First-principles data

ilmenite CdSnO3 in R-3, Au substituting for Sn, 1 in 8 | LDA+U | net spin moment of the cell: 0.928 μB | largest spin moment on one atom: 0.306 μB
alpha-V2O5 in Pmmn | r²SCAN | calculated smallest direct gap: 2.465 eV [experiment: smallest direct gap = 2.3 eV (powder, diffuse reflectance)]
MoVS3Se, I substituting for S (site 2 of 3) in a sheet, 16.7% I | LDA+SOC (remark: doubtful) | work function: 6.03 eV
ScAs3S6 in P21/m, P substituting for S (site 2 of 6), 1 in 24 | r2SCAN+D3(BJ) | lattice constant a: 10.86 Å | lattice constant b: 3.520 Å | lattice constant c: 11.49 Å | mean distance from the doped site to its 2 nearest neighbours: 2.367 Å | change in volume per atom: 1.285 %
La2MoO6 in I41/acd, tetragonal, S dopant on an O site (4-fold site), 1 in 24 | HSE06 | calculated widest gap near the Fermi level: 2.494 eV | calculated gap between filled and empty levels: 2.494 eV [experiment: La2MoO6 (I41/acd): optical gap = 3.65 eV (at an unstated temperature, by reflection spectroscopy, on a powder)]
As2Sb2TeSe2 in Pm, monoclinic | mBEEF (remark: doubtful: it includes the strain energy of another functional's geometry) | formation energy: -0.01 eV per atom
YScB4 in P6/mmm, hexagonal, Zr dopant on an Y site, 1 in 9 | HSE06 | density of states within about 0.4 eV of the Fermi level: 0.233 states/eV per atom
KFeMo2O8 in P-3m1, trigonal, (10-10) face, 4.9 Å film | PBEsol (remark: doubtful) | work function: 4.81 eV
GaAl2BAs4 in R3m, rhombohedral, Ge dopant on a Ga site, 1 in 4 | r²SCAN | calculated widest gap near the Fermi level: 0.633 eV | calculated gap between filled and empty levels: 0.000 eV
Hf2TaW3Sn2 in Cm, monoclinic | PET-OMat-S (machine-learned potential) | bulk modulus: 163 GPa
Sr6Si2SO in C2/m | PBEsol | volume: 28.8 Å³ per atom
Mo7CrN8 in P3m1, trigonal, In dopant on a Mo site (site 3 of 3), 1 in 14 | r²SCAN | substitution energy: 3.14 eV